2H-WS2 (space group P63/mmc), sheet, 1 layer
functional: HSE06@PBE
theoretical smallest direct gap: 2.425 eV
observed: bulk WS2 (P63/mmc): smallest direct gap = 1.97 eV (spectroscopic ellipsometry)

trigonal WSSe (space group P-3m1, No. 164)
functional: HSE06@PBE
theoretical smallest direct gap: 2.232 eV
observed: WSSe (alloy, P63/mmc): optical gap = 1.77 eV (1 layer, micro-photoluminescence peak)